DFT results

[r2SCAN] KNaMoO4 [P3m1, no. 156], (11-20) surface: IP = 6.70 eV
[r2SCAN+rVV10] NiCoTe3 [C2/m], no spin: formation enthalpy = -0.20 eV per atom
[r2SCAN+U+rVV10] NiCo2SnO6 [C2/m, no. 12] (remark: the magnetic order is undecided): maximum local magnetic moment = 1.66 Bohr magnetons, J_s = 0.22 T, energy of the lowest non-ferromagnetic order relative to the ferromagnetic state = 0.0 meV per magnetic atom
[r2SCAN] brown phase BaNd2CuO5: density = 7.19 g/cm3, decomposition energy ΔE_d (compound minus competing phases) = -25 meV/atom
[r2SCAN] Ti5Mn4Al [P4/m]: modulus of rigidity (G) = 52 GPa, Young's modulus E = 125 GPa
[r2SCAN+U] MoO3 [Im-3], no spin: calculated band gap E_g = 0.81 eV [measured: MoO3 (orthorhombic layered, Pnma): band gap 3.0 eV]
[r2SCAN] CsClO4 [P4/ncc, no. 130]: net spin moment = 0.00 Bohr magnetons per atom
[r2SCAN+U] CuMn2O4 [P-1, no. 2]: calculated E_g^dir = 1.48 eV
[r2SCAN] K8Ag2MoS8 [Cc, no. 9]: calculated band gap E_g = 1.01 eV
[r2SCAN+rVV10] La2NiSnS6 [Pmc21]: density = 5.06 g/cm3, decomposition energy ΔE_d (compound minus competing phases) = 60 meV/atom, E_coh = 5.03 eV per atom, electronic DOS g(E_F) = 0.10 per eV per atom
[r2SCAN+U] Na2FeAlMo2O10 [P-1, no. 2]: formation enthalpy = -2.14 eV per atom
[r2SCAN+rVV10] CsPb2BSe4 [R3, no. 146]: density = 5.69 g/cm3, decomposition energy ΔE_d (compound minus competing phases) = 129 meV/atom, E_coh = 3.61 eV per atom